Simulation summary

| formula | space group | case | method | remark | result | measured |
|---|---|---|---|---|---|---|
| ordered Hf0.5Zr1.5TiN2 | Cm, No. 8 | - | r2SCAN+rVV10 | doubtful: it includes the strain energy of another functional's geometry | energy of mixing from Zr2TiN2 and Hf2TiN2 in the C2/m structure -0.783 meV/atom | - |
| Sc4TaP5 | Immm | - | DFT-PBEsol | - | density of states within about 0.4 eV of the Fermi level 0.292 states/eV per atom | - |
| α-cristobalite GeO2 | P41212 | - | DFT-HSE06 | - | calculated widest gap near the Fermi level 5.498 eV; calculated gap between filled and empty levels 5.498 eV | GeO2 (rutile, P42/mnm): band gap 4.68 eV |
| ZrSn3S6Te2 | Cm, No. 8 | P-for-S substitution (PS) (site 2 of 4), 1 in 12 | DFT (LDA) | - | substitution energy 1.54 eV | - |
| (110)-oriented Zr4TiZn surface | P4/mmm, No. 123 | 4.4 Å film | SG4 | - | density of states within about 0.2 eV of the Fermi level 1.329 states/eV per atom | - |
| AgCuInGaSe4 | I-4, No. 82 | Cd-for-Cu substitution (CdCu), 1 in 4 | PBEsol+D3(BJ) | doubtful: it includes the strain energy of another functional's geometry | substitution energy 0.02 eV | - |
| (10-10)-oriented Y3PdAl3Si2 surface | P-62m, No. 189 | 17.8 Å film | DFT (LDA) | doubtful: it includes the strain energy of another functional's geometry | surface energy 1.46 J/m2 | - |
| Cs2PdH2 | Pnnm, No. 58 | - | DFT-PBEsol | - | volume 30.8 Å³/atom | - |
| (11-20)-oriented SrAgBi surface | P63mc, No. 186 | 9.8 Å film | MACE-MPA-0 (machine-learned potential) | - | surface energy 0.54 J/m2 | - |
| Cu2NiSnO4 | P2/m | neutral O interstitial, 32-atom cell | DFT-r2SCAN | - | net spin moment of the cell 10 μB; largest spin moment on one atom 1.665 μB | - |
| Nb3V2N5 | Cm, No. 8 | - | rev-vdW-DF2 | - | density of states within about 0.4 eV of the Fermi level 0.218 states/eV per atom | - |
| CoNiB2 | Pmc21, No. 26 | - | DFT-PBEsol | - | density of states within about 0.4 eV of the Fermi level 0.498 states/eV per atom; shear modulus (Hill average) 134.9 GPa; Young's modulus (Hill average) 352.8 GPa; highest zone-centre vibration of the computed cell 770.1 cm⁻¹; energy of mixing from CoB and NiB in the Pnma structure 12.26 meV/atom; Poisson's ratio (Hill average) 0.307 | - |
| (100)-oriented Ni3GeSe4 surface | I-42m, No. 121 | 5.4 Å film | DFT-r2SCAN | - | mean distance to the nearest neighbour 2.288 Å; distance between the film's outermost nuclei 5.628 Å; shortest distance between two atoms 2.237 Å | - |
| InGa2BAs4 | Cm, No. 8 | - | DFT-PBEsol | - | formation energy -0.06 eV/atom | - |
| Ag2Zn3Al2 | C2/m, No. 12 | neutral Zn-site vacancy (VZn) (next to 4 Ag, 3 Al and 5 Zn), 28-atom cell | SOGGA | - | density of states within about 0.4 eV of the Fermi level 0.324 states/eV per atom | - |
| (11-20)-oriented ordered In0.5Al0.5P0.75As0.25 surface | P3m1, No. 156 | 10.1 Å film | mBEEF | doubtful: it includes the strain energy of another functional's geometry | surface energy 0.65 J/m2 | - |
| (110)-oriented VWSn surface | I4/mmm, No. 139 | 8.9 Å film | WC | doubtful: it includes the strain energy of another functional's geometry | surface energy 2.01 J/m2 | - |
| CsHg2GaTe4 | I222 | - | DFT-r2SCAN | doubtful | hole mass (harmonic mean over directions) 0.921 m_e | - |
| Sc2Zr2N3 | C2/m, No. 12 | - | DFT-r2SCAN | - | shortest distance between two atoms 2.195 Å | - |
| wolframite-type ScNbO4 | P2/c | K substituting for Sc, 1 in 8 | DFT-r2SCAN | doubtful | calculated widest gap near the Fermi level 2.627 eV | ScNbO4 (P2/c): optical gap 4.8 eV (from a fit with excitons, not a Tauc plot, at room temperature, by diffuse reflectance, on a powder) |
| Pt5Pd | P4/mmm, No. 123 | Fe-for-Pd substitution (FePd), 1 in 4 | DFT-HSE06 | doubtful: the cells may be in different spin or electronic states, so their differences needn't come from the stated change | density of states within about 0.4 eV of the Fermi level 0.596 states/eV per atom | - |
| Mg3Cd3SSe5 | Cm | - | DFT-PBEsol | - | volume 26.6 Å³/atom | - |
| Ni3Al | P63/mmc | (0001) surface, 8.1 Å film | mTASK | - | net magnetic moment 0.35 μB/atom | - |
| PbSn5Se6 | C2/m | - | DFT-r2SCAN | - | formation energy -0.45 eV/atom | - |
| Ir2Si | Pnma, No. 62 | - | DFT-r2SCAN | - | lattice constant a 5.281 Å; lattice constant b 3.985 Å; lattice constant c 7.668 Å | - |
| (110)-oriented Sc2FePt surface | P4/mmm, No. 123 | 9.0 Å film | DFT-r2SCAN | - | surface energy 1.33 J/m2 | - |
| MgHfPd2 | Cmmm, No. 65 | - | MACE-MPA-0 (machine-learned potential) | - | elastic constant C44 44.66 GPa; Poisson's ratio (Hill average) 0.319; longitudinal speed of sound in a polycrystal 3.496 km/s; transverse speed of sound in a polycrystal 1.802 km/s; elastic Debye temperature 231.2 K | - |
| Co4PdNi | P3m1 | - | PET-OMat-S (machine-learned potential) | - | elastic constant C44 65.26 GPa; Poisson's ratio (Hill average) 0.301; longitudinal speed of sound in a polycrystal 5.542 km/s; transverse speed of sound in a polycrystal 2.958 km/s; elastic Debye temperature 433.1 K | - |
| (100)-oriented ordered Mg0.5Zn0.5O surface | Pna21, No. 33 | 14.1 Å film | DFT-r2SCAN | - | ionization energy 5.71 eV | - |
| (101)-oriented Sc5Ru4Ga surface | P4/mmm, No. 123 | 9.4 Å film | DFT-HSE06 | - | density of states within about 0.2 eV of the Fermi level 0.454 states/eV per atom | - |
| PbCO2Cl | C2/m, No. 12 | P-for-C substitution (PC), 1 in 8 | DFT (LDA) | doubtful: the cell's symmetry or starting geometry may have kept it from a lower structure | largest spin moment on one atom 0.154 μB | - |
| hP12-WB2 | - | Pd-for-W substitution (PdW), 6.25% Pd | DFT-r2SCAN | - | density of states within about 0.4 eV of the Fermi level 0.252 states/eV per atom | - |